Computed values

KVO3·H2O (#62) by DFT-r2SCAN => atomic volume 13 Å^3/atom
Cd7Mg8AgTe16(010) slab (#1) by DFT-r2SCAN => γ_surf 0.3 J m-2
Co3Fe2Mn (#164) by DFT-r2SCAN => net magnetization 2.3 Bohr magnetons per atom
Gd2AlO3N (I4mm) by DFT-r2SCAN => rigidity modulus 122 GPa, Young's modulus E 304 GPa
ThCoC (P42/mmc), dilute Cu solute by DFT-r2SCAN => solution energy of Cu 0.40 eV, E_sol(Cu) at the solubility limit 0.47 eV, volume change per Cu solute atom 2.2 Å3, enthalpy of solution at saturation relative to that from the pure element 0.07 eV
AuBa2N (#166) by DFT-r2SCAN (remark: with spin-orbit coupling) => formation energy with respect to competing phases 55 meV/atom
BiCdO2Br (Amm2) by r2SCAN+D4 => net magnetization 0.0 Bohr magnetons per atom
Pb4Au2Ca5(011) slab (#55) by DFT-r2SCAN => γ_surf 0.7 J m-2
SnAl8In8Cu16S31 (#1) by r2SCANh => calculated E_gap 0.8 eV
Ag2Te2Se(20-1) slab (#166) by r2SCAN+rVV10 => γ_surf 0.4 J m-2
ScPtO2 (#166) by DFT-r2SCAN => rigidity modulus 62 GPa, Young's modulus E 167 GPa
GaAlTe2 (R3m) by HSE06+D3 => calculated minimum direct band gap 1.82 eV, calculated E_gap with SO coupling 0.92 eV, crystallographic density D_x 5.05 g/cm3, formation energy with respect to competing phases 7 meV/atom
AlGa4BeIr6 (#99) by DFT (LDA) => net magnetization 0.0 Bohr magnetons per atom
Sr16Ge3As2Te7 (P1) by r2SCAN+rVV10 => atomic volume 33 Å^3/atom
MoVC (#33) by DFT-PBEsol => formation energy per atom -0.4 eV per atom
BaMg2Ga2N4 (P4/m) by an estimate of Ce³⁺'s light (r2SCAN+U ΔSCF and a learned potential's force constants) => estimated Ce³⁺ Stokes shift 0.08 eV, estimated bandwidth of each component of the Ce³⁺ emission doublet at room temperature 115 meV
Co5Ge(10-14) slab (#164) by DFT-r2SCAN => γ_surf 2.1 J m-2
RbLiBa2Hg2Se2S2F2 (C2/m) by r2SCAN+rVV10 => K_0 40 GPa
cubic sodium antimonide by r2SCAN+rVV10 => atomic volume 26 Å^3/atom [measured: Na3Sb (P63/mmc): volume = 29.48 Å³/atom (diffraction)]
Ca2Mo3Ge4 (P21/c) by a learned potential, on a structure that the potential relaxed and DFT didn't => equilibrium volume V_0 from ML force field relaxation only (no DFT relaxation) 17.60 Å^3/atom, ΔE_f with both energy and relaxation from an ML potential instead of DFT -0.314 eV per atom, ML-potential decomposition energy (negative if stable, structure relaxed by the potential and not by DFT) 82 meV/atom
BiY4S2(023) slab (#63) by r2SCAN+rVV10 => γ_surf 1.1 J m-2
Ga18In16EuGeAs36(100) slab (#6) by r2SCAN+rVV10 => γ_surf 0.7 J m-2
MgK2SiS4 (#125) by r2SCAN+rVV10 => crystallographic density D_x 2.32 g/cm3, formation energy with respect to competing phases 66 meV/atom, E_coh per atom 3.94 eV per atom
MgCuAgSiS4 (#7) by DFT-HSE06 => net magnetization 0.0 Bohr magnetons per atom
Sn4Nb5(110) slab (#87), slab: large by RPBE (remark: relaxed again to a volume 9% larger than its try's) => H adsorption energy (RPBE) -0.25 eV, E_ads of OH (RPBE) -0.62 eV, relative adsorption energy E_ad(H) − E_ad(OH) at the RPBE level 0.37 eV
Mo2WTa2O14 (#1) by DFT-HSE06 => calculated E_gap 3.9 eV
Ag2BaSiS4 (#121) by DFT-r2SCAN => electronic dielectric permittivity ε_el (r2SCAN meta-GGA) 5.62
rutile niobium dioxide(100) slab (#136) by DFT-r2SCAN => hydrogen adsorption energy calculated with the r²SCAN functional -0.08 eV
Tc2V2Ti (#139), ion: V, by: vacancy, directions: 1 by a learned potential (on structures that it relaxed and DFT didn't) => MLIP migration energy for vacancy-mediated V diffusion along the most favorable pathway 1.20 eV
CdMg2Cu3Cs3Te6 (#22) by HSEsol => net magnetization 0.0 Bohr magnetons per atom
BiLiTeI2(0001) slab (#156) by r2SCAN+rVV10 => γ_surf 0.1 J m-2
AlWGe(2-1-11) slab (#153) by DFT-r2SCAN => γ_surf 1.9 J m-2